Computed values

Compound	Space group	Case	Method	Remark	Result	measured
monoclinic Al2CuTi3	P2/m, monoclinic	-1% biaxial strain in the (001) plane	DFT-PBE	-	volume 15 Å^3/atom	-
OZn	-	-2% uniaxial strain along [11-20]	Tersoff (force field)	without LO-TO splitting	highest Γ-point phonon frequency 673 cm⁻¹	OZn (P63mc): highest zone-centre phonon = 552 cm⁻¹ (the silent B1 mode, at 10 K, by inelastic neutron scattering, on a single crystal)
Cs2Au2I3Cl3	Fmm2	-	HSE06@PBE	-	computed energy band gap 1.0 eV	-
monoclinic NbO8Sc2Ta	P2, monoclinic	-	MACE-MPA-0 (machine-learned potential)	-	volume 12 Å^3/atom	-
half-Heusler CuMgSb	-	+0.75% biaxial strain in the (001) plane	DFT-PBE	-	computed energy band gap 0.0 eV	-
monoclinic ordered NiGe0.25Si0.75	Pm, monoclinic	-	MACE-MPA-0 (machine-learned potential)	without LO-TO splitting	highest Γ-point phonon frequency 360 cm⁻¹	-
monoclinic CoPdSi2	P21, monoclinic	-1% biaxial strain in the (001) plane	DFT-PBEsol	-	volume 12 Å^3/atom	-
FeB-type HfSi	Pnma, orthorhombic	-3% biaxial strain in the (001) plane, other dimensions held	rev-vdW-DF2	-	density of states N(E) averaged over approximately E_F ± 0.2 eV 0.232 states/eV per atom	-
trigonal ordered Mg0.5Zn0.5O	P3m1, trigonal	-	vdW-DF-cx	-	computed smallest valence-to-conduction band gap at the same k-point 1.835 eV	Mg0.5Zn0.5O (alloy, P63mc): band gap = 4.5 eV (film)
orthorhombic O4TaV	Cmmm, orthorhombic	-	DFT-r2SCAN	-	net spin moment 0.3 μ_B/atom	-
L12 Pt3Ga	Pm-3m	on the lattice of Pt3Al	DFT-PBE	-	density of states N(E) averaged over approximately E_F ± 0.2 eV 0.636 states/eV per atom; mean carrier speed at the Fermi energy 3.441 10⁵ m/s	-
WMoS4	-	sheet	optB88-vdW	-	E_vac − E_CBM 4.4 eV	-